Calculated properties

| Formula | Space group | System | Functional | Result | experiment |
|---|---|---|---|---|---|
| Mg3B5C | P-6m2 | - | r2SCAN | calculated energy gap 0.0 eV | - |
| Ga3InN4 | P-43m | temperature: 300 | HSE06 | c-axis κl at T = 300 K obtained by solving the BTE at the HSE06 level 96.05 W/(m K) | In0.25Ga0.75N (alloy, P63mc): thermal conductivity = 2.8 W/(m K) (film, 608 nm, 295 K, time-domain thermoreflectance) |